Calculated properties

crystal & space group & case & theory & remark & theoretical VBM–CBM gap [eV] & lab value \\
\hline
rhombohedral Li2InBiCl6 & R-3 & - & hybrid DFT (HSE06) & - & 3.80 & - \\
orthorhombic Ga3B5N6As2 & Pmm2 & - & MS-B86bl & - & 0.00 & - \\
monoclinic Ag2HgSnSTe3 & Cm & biaxial ε∥ = +1.6%, (010) plane & hybrid DFT (HSE06) & - & 0.51 & - \\
Ir3Ni5 & Cmmm & - & BLYP & - & 0.00 & - \\
monoclinic La4PdO7 & C2/m & - & hybrid DFT (HSE06) & - & 2.24 & - \\
Gd2S3-type Y2O3 & Pnma & uniaxially strained by -2% along [010] & DFT (PBEsol) & - & 2.62 & unstrained Y2O3 (Ia-3): band gap 5.6 eV (approximate) \\
ZrO2 & R-3m & - & HLE17 & - & 4.05 & ZrO2 (P21/c): band gap 5.5 eV \\
cubic IrIn2 & Fm-3m & cell parameters taken from IrPb2 & sX-LDA & - & 0.00 & - \\
orthorhombic BaCd3O4 & Cmmm & cell parameters taken from BaSr3O4 & hybrid DFT (HSE06) & doubtful & 0.48 & - \\
cubic Cu4P6N12O & I-43m & - & HSE03 & - & 0.00 & - \\
trigonal MgZn5S6 & P3m1 & - & PBE0@PBE & - & 4.22 & - \\
orthorhombic Sr2HfZrP4 & Cmmm & ordered, space group P2/m, 62% unlike pairs & hybrid DFT (HSE06) & - & 0.00 & - \\